Calculated properties

rhombohedral magnesium zinc oxide (MgZn5O6) (R3) was studied in HSE, where its calculated widest gap near the Fermi level equals 2.811 eV and its calculated gap between filled and empty levels equals 2.811 eV.
Within PBE+U, a neutral vacant manganese site in orthorhombic manganese zinc fluoride (MnZnF4) (Cmmm) (calculated in a cell of 24 atoms) is found to have a calculated widest gap near the Fermi level of 2.288 eV and a calculated gap between filled and empty levels of 1.360 eV.
Zinc incorporated on the lithium sublattice in B1 lithium chloride (site fraction 1/27) was studied in r²SCAN, where its calculated widest gap near the Fermi level equals 3.966 eV and its calculated gap between filled and empty levels equals 0.811 eV. In experiments on undoped LiCl (Fm-3m), the band gap is 9.4 eV.
trigonal scandium indium nitride (ScInN2) (P-3m1) was studied in HSE, where its calculated widest gap near the Fermi level equals 1.789 eV and its calculated gap between filled and empty levels equals 1.789 eV.
Within r2SCAN+rVV10, gallium incorporated on the silicon sublattice (next to 3 Ge and 1 Si) in monoclinic SnSi3Ge4 (Cm) (dopant: Ga, 16.7%) is found to have a calculated widest gap near the Fermi level of 0.223 eV and a calculated gap between filled and empty levels of 0.000 eV.
Within GGA-PBE, CdZn5S6 (P3m1) is found to have a calculated widest gap near the Fermi level of 1.526 eV and a calculated gap between filled and empty levels of 1.526 eV.
A neutral vacant nitrogen site (next to 3 B and 1 Ga) in trigonal GaBN2 (P3m1) (calculated in a cell of 36 atoms) was studied in GGA-PBEsol, where its calculated widest gap near the Fermi level equals 2.149 eV and its calculated gap between filled and empty levels equals 0.000 eV.
Within rVV10, fluorine incorporated on the sulfur sublattice (next to 3 Hf) in trigonal HfSnS2Se2 (P3m1) (site fraction 1/8) is found to have a calculated widest gap near the Fermi level of 0.573 eV and a calculated gap between filled and empty levels of 0.000 eV.